Formula, Space group, System, Method, Result, expt.
tetragonal Pd₂Ga, "I4/mmm, #139", compare: structure, RPBE, V0 (RPBE) 15.42 A^3/atom; energy of formation E_f at the RPBE level -0.544 eV/atom, "Pd2Ga (Pnma): volume = 14.43 Å³/atom (295 K, diffraction), formation enthalpy = -193.2 kJ/mol (powder, direct synthesis calorimetry)"
trigonal ScMgIn, "P3m1, #156", compare: mixture, RPBE, V0 (RPBE) 23.27 A^3/atom; energy of formation E_f at the RPBE level -0.254 eV/atom, -
orthorhombic VO, "Pmmn, #59", compare: mixture, RPBE, V0 (RPBE) 9.93 A^3/atom; energy of formation E_f at the RPBE level -1.532 eV/atom; RPBE max. site moment 1.85 μ_B, "VO (Fm-3m): volume = 8.57 Å³/atom (diffraction), formation enthalpy = -426.8 kJ/mol (298 K)"
hexagonal ScPtSi, "P6̄2m, #189", compare: structure, RPBE, V0 (RPBE) 16.76 A^3/atom; energy of formation E_f at the RPBE level -1.115 eV/atom, -
trigonal Ra₂BaPtPo₂, "P3̄m1, #164", compare: mixture, RPBE, V0 (RPBE) 46.24 A^3/atom; energy of formation E_f at the RPBE level -1.192 eV/atom, -
K2Be5C3N8, Pmm2, compare: mixture, RPBE, V0 (RPBE) 14.75 A^3/atom; energy of formation E_f at the RPBE level -0.548 eV/atom, -
hexagonal LaIr₃B₂, "P6/mmm, #191", compare: mixture, RPBE, V0 (RPBE) 14.27 A^3/atom; energy of formation E_f at the RPBE level -0.630 eV/atom, volume = 13.82 Å³/atom (diffraction)
rhombohedral ScAlN₂, "R3̄m, #166", compare: mixture, RPBE, V0 (RPBE) 10.18 A^3/atom; energy of formation E_f at the RPBE level -1.285 eV/atom, -